Simulation summary

Experiment gives Ba2Ag2CoO2Se2 (I4/mmm) a band gap of 1.49 eV (optical). At the GW (G0W0 from r2SCAN) level, Ba2Ag2CoO2Se2 in I4/mmm shows a calculated band-gap energy of 1.8 eV. At the r²SCAN level, Ba2YZrO6 in C2/m shows a calculated band-gap energy of 0.0 eV. At the HSE06 level, Na3PtGa3O8 in R-3m shows a calculated band-gap energy of 4.3 eV. At the HSE06 level, Na2LiCeBr6 in P2_1/c shows a calculated band-gap energy of 4.8 eV. At the HSE06 level, RaCr(PO4)2 in C2/m shows a calculated band-gap energy of 1.8 eV. At the r²SCAN level, NaBrO4·H2O in C2/c shows a calculated band-gap energy of 4.2 eV. Measurements on PtS (P42/mmc) find an optical gap of 1.4 eV (at an unstated temperature, by diffuse reflectance). According to GW (G0W0 from r2SCAN), PtS in P42/mmc has a calculated band-gap energy of 1.4 eV. According to HSE06, Mg3Ni3MnO8 in R-3m has a calculated band-gap energy of 3.5 eV.